We ran DFT-PBEsol on A15 V₃Pd and found that its mean atomic volume is 13 Å3/atom. In experiments on V3Pd (Pm-3n), the volume is 14.07 Å³/atom (diffraction).

When La4PtSeTe2 (Imma) is calculated with DFT-r2SCAN, the mean atomic volume is 32 Å3/atom.

When Mg₅Zn (R32, no. 155) is calculated with DFT-PBEsol, the mean atomic volume is 21 Å3/atom.

We ran DFT-PBEsol on InAl₂NAs₂ (Cm, no. 8) and found that its mean atomic volume is 19 Å3/atom.

We ran PET-OMat-S (machine-learned potential) on Ti₂V₂Mn (Fmmm, no. 69) and found that its mean atomic volume is 14 Å3/atom.

We ran MACE-MPA-0 (machine-learned potential) on MgScGa (P-62m, no. 189) and found that its mean atomic volume is 20 Å3/atom.

When LaY₂In₆ (P6/mmm, no. 191) is calculated with DFT-r2SCAN, the mean atomic volume is 26 Å3/atom.

We ran BLYP+D3(BJ) on Cs2NH5 (Cm) (remark: doubtful: it relaxed to a cell whose proportions differ from the given one's by over 8%) and found that its mean atomic volume is 20 Å3/atom.